Calculated properties

- Ag₃Cu₃Sn₂ (No. 6): MACE-MPA-0 (machine-learned potential) volume 16.9 Å³/atom
- TaTiO4 (P21/c): DFT-PBE volume 10.6 Å³/atom
- germanium antimonide (No. 123): DFT-PBE volume 25.4 Å³/atom
- Cu3Au-type Nb₃Si: PET-MAD-S 1.6 (machine-learned potential) volume 16.8 Å³/atom [expt.: volume 18.79 Å³/atom (diffraction)]
- Ga₆Al₂P₇As (No. 156): GFN1-xTB (tight binding) volume 22.3 Å³/atom
- Ag₅CuSn₂ (No. 25): PET-OMAD-S (machine-learned potential) volume 17.4 Å³/atom
- vacancy-ordered double perovskite cesium hexachloromolybdate(IV): DFT-PBE volume 33.2 Å³/atom [expt.: volume 29.58 Å³/atom (293 K, diffraction)]
- Cu₂TlTe₂ (No. 139): LAK volume 27.3 Å³/atom
- Nb₂WMo (No. 35), +0.8% uniaxial strain along [100]: DFT-PBE volume 17.0 Å³/atom
- In₃Ga₂P₅ (No. 160): GFN1-xTB (tight binding) volume 24.6 Å³/atom
- Li₂TaNbSe₆ (No. 146): DFT-PBE volume 22.9 Å³/atom
- Ge₄Te₃Se (No. 160): DFT (r2SCAN) volume 27.2 Å³/atom
- Al₂AsSb (No. 160), +1% biaxial strain in the (11-20) plane: TPSS volume 26.9 Å³/atom
- TaWNi₆ (No. 187), -2.4% biaxial strain in the (0001) plane: EAM (force field) volume 11.4 Å³/atom
- Sr₂Ca₂As₂O (No. 44): DFT (r2SCAN) volume 25.1 Å³/atom
- YGaN₂ (No. 115): DFT-PBEsol volume 14.4 Å³/atom
- Mg₂CdZn₅O₈ (No. 8), -1% biaxial strain in the (001) plane: DFT-PBEsol volume 12.3 Å³/atom
- rock-salt YAs (Fm-3m): DFT-PBE volume 24.7 Å³/atom [expt.: volume 24.21 Å³/atom (diffraction)]
- Ni₃Au₃Sn₂ (No. 38): DFT-PBEsol volume 15.5 Å³/atom
- LaScN2 (P4/mmm): DFT (r2SCAN) volume 15.4 Å³/atom
- tetragonal lead titanate: DFT-PBE (remark: doubtful: it relaxed to a cell whose proportions differ from the given one's by over 8%) volume 14.1 Å³/atom [expt.: volume 12.66 Å³/atom (90 K, diffraction)]
- beta-Ge3N4 (P63/m): DFT-PBE volume 12.7 Å³/atom
- Cd₂SeS (No. 123): rev-vdW-DF2 volume 21.8 Å³/atom
- WMo₃Se₈ (No. 25), -3.6% biaxial strain in the (010) plane: GFN1-xTB (tight binding) (remark: doubtful: it relaxed to a cell whose proportions differ from the given one's by over 8%) volume 18.5 Å³/atom
- Na5AgF6 (P2/m), +2.4% uniaxial strain along [100]: DFT-PBE volume 13.6 Å³/atom
- H4MgCdO4 (C2/m): PBE+D3(BJ) volume 9.0 Å³/atom
- clausthalite (lead selenide): DFT (LDA) volume 27.6 Å³/atom [expt.: volume 28.71 Å³/atom (diffraction)]
- aluminum (No. 225): DFT (r2SCAN) volume 15.8 Å³/atom [expt.: volume 16.60 Å³/atom (diffraction)]
- HgBa₂Ca₂Zn₃O₈ (No. 123), +0.8% uniaxial strain along [100]: DFT-PBEsol volume 15.0 Å³/atom
- nickel oxide (No. 131): DFT (LDA) volume 9.3 Å³/atom [expt.: NiO (Fm-3m): volume 9.08 Å³/atom (diffraction)]
- beta-gallium nitride, +0.5% uniaxial strain along [111]: revPBE volume 12.4 Å³/atom [expt.: unstrained GaN (P63mc): volume 11.52 Å³/atom (diffraction)]
- AlN (Fm-3m): DFT (r2SCAN) volume 8.3 Å³/atom [expt.: AlN (P63mc): volume 10.43 Å³/atom (diffraction)]